When Li3VO4 (Pmn21) is measured, the volume is 10.65 Å³/atom (diffraction).
Task: estimate the GGA-PBE result for orthorhombic Li3VO4 (Pmn21, No. 31).
Answer: cell volume per atom 11 Å3/atom

Task: estimate the GGA-PBE result for tetragonal CSi3 (P-4m2, No. 115).
Answer: bulk elastic modulus 121 GPa

Task: estimate the GGA-PBE result for HfTaCSi (R3m) (+1.2% biaxial strain in the (0001) plane).
Answer: DOS within ~0.2 eV of E_F 0.706 states/eV per atom, avg. Fermi velocity v_F 3.698 10⁵ m/s, E_strain 2.568 meV per atom and average of the two in-plane principal stresses (tension taken as positive) 1.879 GPa

Task: estimate the GGA-PBEsol result for rhombohedral Pb5SeTe4 (R-3m, No. 166) (-3% [11-20] uniaxial strain).
Answer: lattice parameter c 55.89 Å, crystal density 8.431 g/cc, avg. NN distance r_NN 3.154 Å, shortest Pb–X distance (X in the first shell) 3.057 Å, first-shell Pb bond distance (max.) 3.216 Å and mean transverse strain ε_trans 0.990 %

Task: estimate the vdW-DF-C09 result for tetragonal ReRh (P4/mmm, No. 123) (+1% [110] uniaxial strain).
Answer: cell volume per atom 14 Å3/atom

Q: What does GGA-PBEsol give for tetragonal Sr2PbRuO6 (P4/mmm, No. 123)?
A: The spin polarisation of the electronic states near the Fermi level is -70.63 %.

Task: estimate the PET-MAD-S 1.6 (machine-learned potential) result for tetragonal Cs2MgH2F2 (I4/mmm, No. 139).
Answer: cell volume per atom 19 Å3/atom

Q: What does r2SCAN+D3(BJ)-ATM give for rock-salt CaSe (Fm-3m)?
A: The cell volume per atom is 26 Å3/atom.

Q: What does LDA give for monoclinic ScGaO3 (C2/m, No. 12) (shear strain of +3.38% between the [001] and [010] directions)?
A: The calculated smallest valence-to-conduction band gap at the same k-point is 3.346 eV.

Task: estimate the GGA-PBE result for monoclinic InAlO3 (Cm, No. 8) (under biaxial strain of +2% in the (010) plane, other dimensions fixed).
Answer: E_strain 7.806 meV per atom and average of the two in-plane principal stresses (tension taken as positive) 5.513 GPa

Q: What does HSE give for a two-dimensional crystal of YBiTa2O4S4?
A: The calculated smallest valence-to-conduction band gap at the same k-point is 2.737 eV.

Experiment gives SnO2 (P42/mnm) a volume of 11.91 Å³/atom (diffraction).
Q: What does PBEsol+U give for cubic SnO2 (Fd-3m, No. 227)?
A: The cell volume per atom is 29 Å3/atom.

Q: What does MACE-MPA-0 (machine-learned potential) give for tetragonal Ga3Ge2 (P4/mbm, No. 127)?
A: The cell volume per atom is 20 Å3/atom.

Q: What does PET-OMat-S (machine-learned potential) give for TaNb3As2P2 (Cm) (+1.6% uniaxial strain along [100])?
A: The cell volume per atom is 17 Å3/atom.

Task: estimate the LDA result for trigonal TiCrMo2N4 (P3m1, No. 156) (under 2.5 GPa).
Answer: calculated electronic band gap 0.0 eV

Measurements on PbS (Fm-3m) find a band gap of 0.42 eV (NaCl type).
Q: What does AM05 give for B1 PbS?
A: The calculated electronic band gap is 0.3 eV.